Computed values

NaLiNb2O6 [R3] / SevenNet-0 (machine-learned potential) / ΔH$_{mix}$ relative to LiNbO$_{3}$ (R-3) and NaNbO$_{3}$ (R-3): 6.287 meV per atom
Al5GaSb6 [Cm], (010) surface, 13.2 Å film / PBE+D3(BJ) / calculated electronic band gap: 0.8 eV
MoS$_{2}$Se$_{2}$Ti [P3m1], V$_{\mathrm{S}}^{0}$ center (site 2 of 4), supercell of 36 atoms / LDA / D(E) averaged from about 0.4 eV below to about 0.4 eV above E$_{F}$: 0.342 states/eV per atom
tetragonal strontium titanium oxide (100) [I4/mcm], 11.0 Å thick film / PBEsol / ionization energy: 6.3 eV; vs experimental value: SrTiO3 (cubic perovskite, Pm-3m): ionisation energy = 7.5 eV ((001) face, photoelectron spectroscopy)
Na$_{8}$O$_{12}$Sn$_{3}$Ti [C2] / PBEsol / ΔE$_{f}$: -1.9 eV per atom
ScAl2InO6 [R3] / r²SCAN (remark: doubtful: it includes the strain energy of another functional's geometry) / ΔE$_{f}$: -3.1 eV per atom
In, (111) film, about 10 Å thick, with Mg for the outermost In / PBEsol+D3 / vacuum work function: 4.1 eV
thortveitite-type magnesium diarsenate (110), 10.2 Å thick film / PBE+D3(BJ) (remark: doubtful: it includes the strain energy of another functional's geometry) / surface energy γ: 0.7 J/m^2
AlAs$_{3}$GaIn [Imm2], Li$_{\mathrm{i}}^{0}$ center, 30-atom supercell, elemental reference states / PBEsol / formation enthalpy: 0.1 eV
C$_{3}$PbSi$_{3}$Sn, 2D sheet / r²SCAN (remark: doubtful) / D(E) averaged from about 0.4 eV below to about 0.4 eV above E$_{F}$: 0.187 states/eV per atom
L12 Ni$_{3}$Pt / MACE-MPA-0 (machine-learned potential) / volume per atom: 12 Å^3/atom
SnSiGe2 [Pmn21], (100) surface, 8.2 Å film, hydrogen-capped / PBE (remark: doubtful: it includes the strain energy of another functional's geometry) / surface energy γ relative to the bulk crystal and gas-phase H$_{2}$: 0.281 J/m^2
CN$_{3}$Ta$_{2}$W$_{2}$ (11-20) [P3m1], 4.4 Å thick film / MACE-MPA-0 (machine-learned potential) / surface energy γ: 2.3 J/m^2
CoPdNi [I4mm] / EAM (force field) (remark: without LO-TO splitting) / maximum zone-center phonon frequency (no LO-TO splitting): 255 cm^-1
HfZrC2 [R-3m] / PBE / D(E) averaged from about 0.4 eV below to about 0.4 eV above E$_{F}$: 0.152 states/eV per atom
NbTi3C4 [Pmmm] / PBEsol / D(E) averaged from about 0.4 eV below to about 0.4 eV above E$_{F}$: 0.262 states/eV per atom
O$_{6}$Si$_{2}$Ti [C222], N$_{\mathrm{O}}$ center (next to 2 Si), x_N = 4.17% / PBE0+D3(BJ)-ATM / calculated HOMO-LUMO energy gap ΔE$_{HL}$: 3.397 eV / total magnetic moment per cell: 1 μ_B / maximum site-projected spin moment: 0.534 μ_B
Li2Zn2AsP [P-4m2] / HSE06 / calculated electronic band gap: 1.5 eV
Ga2TeSe, neutral Ga-on-Se antisite in a sheet, 36-atom cell / HSEsol (remark: doubtful) / ionization energy: 5.2 eV
molybdenum diboride [P6$_{3}$/mmc], V$_{\mathrm{B}}^{0}$ center (site 2 of 3), B-rich limit, 48-atom supercell / rev-vdW-DF2 (remark: doubtful: it includes the strain energy of another functional's geometry) / formation enthalpy: 0.3 eV
6H-carborundum [P6$_{3}$mc], Ga$_{\mathrm{Si}}$ center (site 1 of 3), 1 in every 24 substituted / PBEsol (remark: doubtful) / ΔE$_{sub}$: 2.5 eV
Bi$_{4}$GeS$_{8}$Sn [C2/m], 2D sheet, 1-layer / HSE06 / ionization energy: 6.4 eV
ScAlO3 [R3c], neutral O vacancy, 40-atom cell, from the pure elements / PBEsol / formation enthalpy: 6.6 eV
Au$_{2}$Ca$_{2}$Pb (100) [P4/mbm], 3.9 Å thick film / LDA / calculated electronic band gap: 0.0 eV
InN$_{2}$Sc [R-3m], Li$_{\mathrm{i}}^{0}$ center, biaxial ε$_{∥}$ = +1.6% in (0001) ({111} in cubic indices), 28 atoms/cell / PBEsol / largest host-atom relaxation distance: 0.262 Å
magnesium germanium nitride [R-3m] / HSEsol / calculated largest gap near E$_{F}$: 3.698 eV / calculated HOMO-LUMO energy gap ΔE$_{HL}$: 3.698 eV; vs experimental value: MgGeN2 (Pna21): band gap = 4.28 eV (film, optical transmittance)
SSe$_{5}$Sn$_{3}$, P$_{\mathrm{Se}}$ center (site 4 of 5) in a sheet, 1 in every 15 substituted / r²SCAN / lattice parameter a: 3.785 Å / b-axis length: 19.69 Å / z$_{max}$ − z$_{min}$ of the atomic positions: 3.292 Å / ⟨d$_{NN}$⟩ (dopant site, 3-fold coordination): 2.622 Å / ΔA$_{atom}$/A$_{atom}$: -1.074 %
Y2Si2O7, (110) film, about 11 Å thick / PBE / lattice parameter a: 4.782 Å / b-axis length: 5.700 Å / average distance from each atom to its closest neighbor: 1.749 Å / z$_{max}$ − z$_{min}$ of the atomic positions: 9.704 Å
tungsten dioxydifluoride, 2D sheet / LDA / conduction band minimum below the vacuum level: 6.4 eV
FeMnO$_{8}$Ti$_{4}$ [F-43m] / PBEsol / ΔE$_{f}$: -2.5 eV per atom
GaAl3Sb4 [R3m], (11-20) surface, 8.8 Å film / PBE / conduction band minimum below the vacuum level: 4.0 eV
CoCuGe2 [Pmn21] / vdW-DF2 (remark: doubtful: it includes the strain energy of another functional's geometry) / ΔE$_{f}$: 0.4 eV per atom